Calculated properties

When cubic AgAu7 (Fm-3m) is calculated with GGA-PBE, the volumetric mass density is 17.21 g/cc, the average nearest-neighbour interatomic distance is 2.938 Å, the a-axis length is 8.309 Å and the average of the 12 shortest interatomic distances from the Ag site is 2.938 Å. We ran GGA-PBEsol on α-NaOH (Cmcm) and found that its volumetric mass density is 2.112 g/cc, its average nearest-neighbour interatomic distance is 1.427 Å, its a-axis length is 3.416 Å, its b lattice parameter is 10.89 Å, its lattice parameter c is 3.379 Å and its d_min(Na–any atom) is 2.314 Å. In experiments on NaOH (Cmcm), the density is 2.03 g/cm³ and a = 3.404 Å (alpha, orthorhombic, 300 K, Cmcm setting, synchrotron powder X-ray diffraction, on the paper's own axes). When Sc2InGaO6 (R-3) (R-3 order with 0% unlike pairs) is calculated with GGA-PBEsol, the volumetric mass density is 5.389 g/cc, the average nearest-neighbour interatomic distance is 2.016 Å, the a-axis length is 5.292 Å and the lattice parameter c is 28.23 Å. When cubic MgZnGa4O8 (F-43m) (+2.4% equibiaxial strain in (110)) is calculated with GGA-PBE, the volumetric mass density is 5.278 g/cc, the average nearest-neighbour interatomic distance is 2.021 Å, the shortest Mg–X distance (X in the first shell) is 2.007 Å, the longest Mg–neighbour distance in the first coordination sphere is 2.036 Å and the strain component in the direction normal to (110) is -1.582 %. We ran GGA-PBE on hexagonal BaSrGe2S6 (P-6m2) and found that its volumetric mass density is 3.964 g/cc, its average nearest-neighbour interatomic distance is 2.607 Å, its a-axis length is 6.738 Å, its lattice parameter c is 5.994 Å and its average of the 6 shortest interatomic distances from the Ge site is 2.417 Å. We ran GGA-PBE on orthorhombic HfNbTiO6 (Imm2) and found that its volumetric mass density is 7.418 g/cc, its average nearest-neighbour interatomic distance is 2.127 Å, its a-axis length is 3.539 Å, its b lattice parameter is 4.979 Å, its lattice parameter c is 10.55 Å and its average of the 8 shortest interatomic distances from the Nb site is 2.144 Å. When rhombohedral GeBiSbS4 (R3m) is calculated with rev-vdW-DF2, the volumetric mass density is 5.274 g/cc, the average nearest-neighbour interatomic distance is 2.682 Å, the a-axis length is 3.910 Å, the lattice parameter c is 37.92 Å and the average first-shell bond length around the S site is 2.823 Å. We ran GGA-PBE on rhombohedral InAlO3 (R3c) and found that its volumetric mass density is 5.981 g/cc, its average nearest-neighbour interatomic distance is 1.950 Å, its a-axis length is 5.197 Å, its lattice parameter c is 13.52 Å and its average of the 6 shortest interatomic distances from the In site is 2.212 Å. When orthorhombic BiVO4 (Cmmm) is calculated with GGA-PBEsol, the volumetric mass density is 7.071 g/cc, the average nearest-neighbour interatomic distance is 1.941 Å, the a-axis length is 6.979 Å, the b lattice parameter is 7.037 Å, the lattice parameter c is 3.098 Å and the average of the 6 shortest interatomic distances from the Bi site is 2.292 Å. Experimentally, BiVO4 (pucherite, Pbcn) has a density of 6.69 g/cm³. We ran GGA-PBEsol on CsCl-type PdIn (-0.5% strain applied along the [001] axis) and found that its volumetric mass density is 10.72 g/cc, its average nearest-neighbour interatomic distance is 2.813 Å, its shortest Pd–X distance (X in the first shell) is 2.813 Å, its longest Pd–neighbour distance in the first coordination sphere is 2.813 Å and its average transverse strain is 0.218 %. When cubic HfNb (Pm-3m) is calculated with GGA-PBE, the volumetric mass density is 11.32 g/cc, the average nearest-neighbour interatomic distance is 2.957 Å, the a-axis length is 3.415 Å and the d_min(Nb–any atom) is 2.957 Å. We ran r²SCAN on orthorhombic ZrTaSi2 (Pmmm) and found that its volumetric mass density is 8.109 g/cc, its average nearest-neighbour interatomic distance is 2.659 Å, its a-axis length is 3.734 Å, its b lattice parameter is 3.785 Å, its lattice parameter c is 4.757 Å and its average of the 12 shortest interatomic distances from the Ta site is 2.907 Å. When cubic W3GaN (Pm-3m) (-2.4% strain applied along the [001] axis) is calculated with GGA-PBEsol, the volumetric mass density is 15.71 g/cc, the average nearest-neighbour interatomic distance is 2.190 Å, the shortest N–X distance (X in the first shell) is 1.993 Å, the longest N–neighbour distance in the first coordination sphere is 2.052 Å and the average transverse strain is 0.511 %. When trigonal WMoN2 (P-3m1) is calculated with DFT-LDA (remark: doubtful: the cells may differ in a second way, such as a distortion that only some of them made, so their differences needn't come from the stated change), the volumetric mass density is 13.10 g/cc and the average nearest-neighbour interatomic distance is 2.157 Å. When rhombohedral CdNiS2 (R3m) is calculated with GGA-PBE, the volumetric mass density is 4.693 g/cc, the average nearest-neighbour interatomic distance is 2.318 Å, the a-axis length is 3.877 Å, the lattice parameter c is 19.18 Å and the average of the 4 shortest interatomic distances from the Ni site is 2.276 Å. We ran GGA-PBEsol on trigonal LaYFe2O6 (P-3m1) (remark: not the ground state) and found that its volumetric mass density is 5.559 g/cc, its average nearest-neighbour interatomic distance is 1.980 Å, its a-axis length is 3.715 Å, its lattice parameter c is 10.88 Å and its average of the 2 shortest interatomic distances from the Fe site is 1.811 Å. When tetragonal Th2SbPTe2 (P-4m2) is calculated with r²SCAN, the volumetric mass density is 8.487 g/cc, the average nearest-neighbour interatomic distance is 3.154 Å, the a-axis length is 4.341 Å, the lattice parameter c is 9.053 Å and the average of the 8 shortest interatomic distances from the Sb site is 3.098 Å. We ran rVV10 on monoclinic TiZnTe4 (P2/m) and found that its volumetric mass density is 5.864 g/cc, its average nearest-neighbour interatomic distance is 2.778 Å, its a-axis length is 5.922 Å, its b lattice parameter is 3.944 Å, its lattice parameter c is 7.609 Å and its lattice angle β of the conventional cell is 96.47 °. We ran DFT-LDA on trigonal BaPb2Bi2 (P-3m1) and found that its volumetric mass density is 8.813 g/cc, its average nearest-neighbour interatomic distance is 3.219 Å, its a-axis length is 5.565 Å, its lattice parameter c is 6.813 Å and its average of the 4 shortest interatomic distances from the Pb site is 3.207 Å. We ran GGA-PBE on tetragonal MnAuAl4 (I422) and found that its volumetric mass density is 6.060 g/cc, its average nearest-neighbour interatomic distance is 2.628 Å, its a-axis length is 6.164 Å, its lattice parameter c is 5.190 Å and its average of the 10 shortest interatomic distances from the Au site is 2.634 Å. When NbCd3 (Pm-3m) is calculated with GGA-PBEsol, the volumetric mass density is 9.412 g/cc, the average nearest-neighbour interatomic distance is 2.994 Å, the a-axis length is 4.234 Å and the average of the 12 shortest interatomic distances from the Cd site is 2.994 Å. When it is measured, a = 4.215 Å (diffraction). When rhombohedral InScO3 (R3m) is calculated with GGA-PBE, the volumetric mass density is 4.703 g/cc, the average nearest-neighbour interatomic distance is 2.033 Å, the a-axis length is 5.768 Å, the lattice parameter c is 7.639 Å and the average of the 6 shortest interatomic distances from the Sc site is 2.115 Å. When rhombohedral Ru2N (R-3m) is calculated with r²SCAN, the volumetric mass density is 10.85 g/cc, the average nearest-neighbour interatomic distance is 2.125 Å, the a-axis length is 2.749 Å, the lattice parameter c is 15.17 Å and the average of the 3 shortest interatomic distances from the Ru site is 2.125 Å. We ran GGA-PBEsol on AgAu4In (P-6m2) and found that its volumetric mass density is 15.74 g/cc, its average nearest-neighbour interatomic distance is 2.727 Å, its a-axis length is 4.677 Å, its lattice parameter c is 5.627 Å and its average first-shell bond length around the Au site is 2.966 Å.